With AM05, we obtain for orthorhombic perovskite NdScO<sub>3</sub> an effective isotropic shear modulus μ of 84.4 GPa, an E<sub>iso</sub> of 217 GPa, a Poisson's ratio of a randomly oriented polycrystal of 0.285, a C<sub>11</sub> of 282 GPa, a C<sub>12</sub> of 113 GPa and a C<sub>13</sub> of 128 GPa.
With AM05, we obtain for rock-salt MgS (Fm-3m) an effective isotropic shear modulus μ of 54.1 GPa, an E<sub>iso</sub> of 131 GPa, a Poisson's ratio of a randomly oriented polycrystal of 0.214, a C<sub>11</sub> of 149 GPa, a C<sub>12</sub> of 40.4 GPa and a C<sub>13</sub> of 40.4 GPa.
As measured, NdPO4 (P21/c) has a shear modulus of 63 GPa (polycrystal) and a Young's modulus of 164 GPa (polycrystal). With revPBE+D3, we obtain for monazite NdPO<sub>4</sub> an effective isotropic shear modulus μ of 58.1 GPa, an E<sub>iso</sub> of 150 GPa, a Poisson's ratio of a randomly oriented polycrystal of 0.286, a C<sub>11</sub> of 248 GPa, a C<sub>12</sub> of 65.9 GPa and a C<sub>13</sub> of 70.2 GPa.
With HSE06+D3, we obtain for YCu<sub>2</sub> intermetallic (Imma) an effective isotropic shear modulus μ of 20.3 GPa, an E<sub>iso</sub> of 56.9 GPa, a Poisson's ratio of a randomly oriented polycrystal of 0.398, a C<sub>11</sub> of 150 GPa, a C<sub>12</sub> of 54.9 GPa and a C<sub>13</sub> of 86.9 GPa.
In experiments on Nb2SnC (P63/mmc), the Young's modulus is 216 GPa. With B3LYP, we obtain for Nb2SnC MAX phase (P63/mmc) an effective isotropic shear modulus μ of 83.4 GPa, an E<sub>iso</sub> of 214 GPa, a Poisson's ratio of a randomly oriented polycrystal of 0.281, a C<sub>11</sub> of 257 GPa, a C<sub>12</sub> of 101 GPa and a C<sub>13</sub> of 125 GPa.
Experimentally, HgSe (F-43m) has a shear modulus of 14.8 GPa (isotropic average of measured elastic constants), a Poisson's ratio of 0.361 (isotropic average of measured elastic constants), a C11 of 69 GPa (0 K, 10 MHz ultrasonic pulse-echo) and a C12 of 43.1 GPa (single crystal, 298 K). With GGA-PBEsol, we obtain for zinc-blende HgSe an effective isotropic shear modulus μ of 14.4 GPa, an E<sub>iso</sub> of 39.6 GPa, a Poisson's ratio of a randomly oriented polycrystal of 0.372, a C<sub>11</sub> of 61.4 GPa, a C<sub>12</sub> of 46.5 GPa and a C<sub>13</sub> of 46.5 GPa.
In experiments on Ta2AlC (P63/mmc), the shear modulus is 121 GPa (211 MAX phase), the Young's modulus is 292 GPa (polycrystal, experiment) and the Poisson's ratio is 0.2 (211 MAX phase). Calculations on Ta2AlC MAX phase (P63/mmc) with vdW-DF2 yield an effective isotropic shear modulus μ of 107 GPa, an E<sub>iso</sub> of 266 GPa, a Poisson's ratio of a randomly oriented polycrystal of 0.248, a C<sub>11</sub> of 296 GPa, a C<sub>12</sub> of 106 GPa and a C<sub>13</sub> of 121 GPa.
Measurements on CuCl (F-43m) find a shear modulus of 8.9 GPa, a Young's modulus of 24.8 GPa, a Poisson's ratio of 0.396 (zincblende, Hill average from single-crystal stiffnesses, ultrasonic pulse), a C11 of 45.4 GPa (single crystal, 300 K) and a C12 of 36.3 GPa (single crystal, 300 K). With r2SCAN+D3, we obtain for nantokite (CuCl) an effective isotropic shear modulus μ of 8.33 GPa, an E<sub>iso</sub> of 23.9 GPa, a Poisson's ratio of a randomly oriented polycrystal of 0.434, a C<sub>11</sub> of 66.9 GPa, a C<sub>12</sub> of 57.3 GPa and a C<sub>13</sub> of 57.3 GPa.